First-principles data

Within r2SCAN meta-GGA, AcPaO4 in I4_1/amd is found to have a volume of 15 Å³/atom. Within HSE06 hybrid DFT, CsOsCl6 in R-3 is found to have a largest atomic moment of 1.73 μB, a magnetisation of 0.00 T and a lead of parallel spins over the best other order of -8 meV per magnetic atom. Ca2BiVO6 in Cmc2_1 was studied in DFT (PBE), where its formation energy equals -2.5 eV/atom. Within HSE06 hybrid DFT, Pb4SiO4Br4 in P2_1/c is found to have a computed least direct gap of 4.05 eV. Within r²SCAN+rVV10, Cs2AgMnCl6 in Fm-3m is found to have a net magnetic moment of 0.4 μB/atom. Within r2SCAN meta-GGA, SmMnB2 in Pnma (remark: 4f moments left out) is found to have a largest atomic moment of 2.64 μB, a magnetisation of 0.49 T, a size of the spin polarisation at Fermi level of 60 % and a lead of parallel spins over the best other order of 19 meV per magnetic atom. VReO6 in P1 was studied in r²SCAN+rVV10, where its energy above competing phases equals 15 meV/atom. Rb5Nb4VO15 in P1 was studied in r²SCAN+rVV10, where its density equals 4.71 g/cm³ and its cohesive energy equals 5.85 eV/atom. double perovskite Ba2DySbO6 was studied in HSE06 hybrid DFT (remark: 4f levels left out), where its computed least direct gap equals 5.87 eV. As measured, Ba2DySbO6 (Fm-3m) has a band gap of 4.52 eV (UV-Vis reflectance). AgSbTe2 in Fd-3m was studied in DFT (PBE), where its density equals 7.03 g/cm³, its energy above competing phases equals 12 meV/atom, its cohesive energy equals 2.60 eV/atom and its states at Fermi level equals 0.26 per eV per atom. When AgSbTe2 (Fm-3m) is measured, the density is 7.12 g/cm³ (X-ray density). hexagonal GST was studied in r²SCAN+rVV10, where its density equals 6.27 g/cm³, its energy above competing phases equals 29 meV/atom, its cohesive energy equals 2.99 eV/atom and its states at Fermi level equals 0.06 per eV per atom. Experimentally, it has a density of 6.441 g/cm³ (trigonal, X-ray density). Within the learned potential PET-MAD, at its own relaxed structure and not DFT's, PdBi in I-43m is found to have a volume in a learned potential, at its own relaxed structure of 22.47 Å³ per atom, a formation energy in a learned potential, at its own relaxed structures of -0.107 eV per atom and an energy above rivals in a learned potential, at its own relaxed structures of 196 meV per atom. As measured, PdBi (P63/mmc) has a volume of 22.04 Å³/atom (diffraction).